DFT results

GLLB-SC gives Al<sub>3</sub>N<sub>2</sub>As (Cmc2<sub>1</sub>) (+2.25% isotropic strain within the (001) plane) a calculated VBM–CBM gap of 3.29 eV.

r2SCAN gives orthorhombic inverse perovskite Ca<sub>3</sub>SiO (Pnma) (+1% biaxial strain parallel to (010), zero out-of-plane strain) a calculated VBM–CBM gap of 0.34 eV. As measured, unstrained Ca3SiO (Pnma) has a band gap of 0.87 eV (powder, diffuse reflectance).

WC predicts that RuGe<sub>2</sub> (P4/mmm) (at the lattice parameters of RuSi<sub>2</sub>) has a calculated VBM–CBM gap of 0.00 eV.

r2SCAN gives VRh3 (Pm-3m) (+1.6% biaxial strain in the (111) plane) a calculated VBM–CBM gap of 0.00 eV.

WC gives Ga<sub>2</sub>PbSe<sub>2</sub>Te<sub>2</sub> (Cccm) (at the lattice parameters of BaGa<sub>2</sub>Se<sub>2</sub>Te<sub>2</sub>) a calculated VBM–CBM gap of 1.10 eV.

optB88-vdW predicts that ordered YPt<sub>5</sub>Al<sub>1.5</sub>Ga<sub>0.5</sub> (Amm2) has a calculated VBM–CBM gap of 0.00 eV.

revTPSS predicts that NbTi<sub>3</sub>C<sub>3</sub> (Cmcm) has a calculated VBM–CBM gap of 0.00 eV.

HSE06 gives AlGa<sub>4</sub>InP<sub>6</sub> (Pmm2) (uniaxial strain ε = +1% along [001]) a calculated VBM–CBM gap of 2.19 eV.

HSE06 gives ordered Mg<sub>0.75</sub>Hg<sub>0.25</sub>Se<sub>0.5</sub>Te<sub>0.5</sub> (Amm2) a calculated VBM–CBM gap of 1.68 eV.

optB88-vdW gives AsOF (Cc) (at 8 gigapascals) a calculated VBM–CBM gap of 4.03 eV.

SCAN predicts that WNb<sub>2</sub>Si<sub>3</sub>C<sub>6</sub> (P3m1) (under +6.75% shear between [11-20] and [0001]) has a calculated VBM–CBM gap of 0.00 eV.

LDA predicts that ordered Cd<sub>0.5</sub>Hg<sub>0.5</sub>S<sub>0.75</sub>Se<sub>0.25</sub> (Pm) (-2.25% isotropic strain within the (010) plane) has a calculated VBM–CBM gap of 0.00 eV.

PBEsol gives Ga<sub>2</sub>Cu<sub>2</sub>YBa (P-3m1) a calculated VBM–CBM gap of 0.00 eV.

PBEsol+DMFT predicts that PdBaF<sub>5</sub> (Immm) (+0.5% isotropic strain within the (001) plane) has a calculated VBM–CBM gap of 0.76 eV.

HSE06 predicts that BiIn<sub>2</sub>LaSe<sub>4</sub> (P2/m) (-1.2% isotropic strain within the (010) plane) (remark: doubtful: the gap is so narrow that the bands may be crossed or inverted) has a calculated VBM–CBM gap of 0.14 eV.

LDA gives GaZnHf<sub>4</sub>N<sub>2</sub> (P-6m2) a calculated VBM–CBM gap of 0.00 eV.

HISS gives LiAgAl2Se4 (I-4) (on the lattice of LiAgGa2Se4) a calculated VBM–CBM gap of 3.64 eV.

r2SCANh predicts that Pb2SnZnS4 (Pm) (at 4 GPa) has a calculated VBM–CBM gap of 1.45 eV.

WC predicts that CdInSbTe (R3m) (remark: doubtful: the gap is so narrow that the bands may be crossed or inverted) has a calculated VBM–CBM gap of 0.04 eV.

OFR2 gives Ag<sub>2</sub>Sr<sub>2</sub>SeTeF<sub>2</sub> (Cm) a calculated VBM–CBM gap of 1.31 eV.

RS-DDH gives ZnSnGeO5 (C2/c, #15) a calculated VBM–CBM gap of 4.59 eV.

PBEsol predicts that Ti<sub>2</sub>HfC (Cmmm) has a calculated VBM–CBM gap of 0.00 eV.

r2SCAN+D3(BJ) gives IrBa<sub>2</sub>O<sub>4</sub> (I4/mmm) (at the lattice parameters of Sr<sub>2</sub>IrO<sub>4</sub>) a calculated VBM–CBM gap of 0.00 eV. In experiments on IrBa2O4 (I4/mmm), the band gap is 0.11 eV (film, 295 K, optical absorption edge).

BEEF-vdW gives CdGa4P4S (R3m) a calculated VBM–CBM gap of 1.51 eV.